Simulation summary

DFT (r2SCAN) gives ErNiBi (F-43m) (on the lattice of ScNiBi) a net magnetic moment μ of 1.00 μ_B/atom.

PBE+D3(BJ) gives monoclinic InAuCl4 (C2/m, monoclinic) a ΔH_f of -0.74 eV per atom.

HSE06@PBE gives scheelite-type strontium molybdate (I4_1/a, tetragonal) a calculated smallest direct gap of 5.523 eV.

PBEsol0 predicts that tetragonal Ga3P2Sb (I-4m2, tetragonal) has a calculated smallest direct gap of 1.843 eV. Experimentally, Ga3P2Sb (alloy, F-43m) has a band gap of 1.65 eV (film).

DFT-PBEsol predicts that Sr2HfSnO6 (P4/m) has a calculated E_g of 3.21 eV.

GFN1-xTB (tight binding) gives trigonal In6P5As (P3m1, trigonal) a C44 of 18.09 GPa.

DFT (r2SCAN) predicts that SiGeO4 (P21/c) (+0.75% biaxial strain in the (001) plane) has a harmonic mean of the directional hole effective masses of 1.304 m_e, a total energy per atom referenced to zero strain of 1.348 meV/atom and an avg. in-plane stress (+ = tension) of 3.821 GPa.

DFT-PBEsol predicts that tetragonal Al2CuTi (P4/mmm, tetragonal) (remark: without LO-TO splitting) has a highest optical phonon frequency at Γ of 381 cm^-1.

HSE06@PBE gives trigonal W2S3Te (P3m1, trigonal) a calculated E_g of 1.01 eV.

SevenNet-0 (machine-learned potential) gives orthorhombic ZnHg2MgTe4 (Pmm2, orthorhombic) a compression modulus of 37 GPa.

CHGNet 0.3.0 (machine-learned potential) gives cubic tin disulfide (Fd-3m, cubic) (biaxially strained by +0.5% in the (001) plane) an atomic volume of 24.9 Å^3/atom.

MACE-MPA-0 (machine-learned potential) predicts that monoclinic NbTaLuLaO8 (P2, monoclinic) (biaxially strained by -1% in the (010) plane) has an atomic volume of 13.1 Å^3/atom.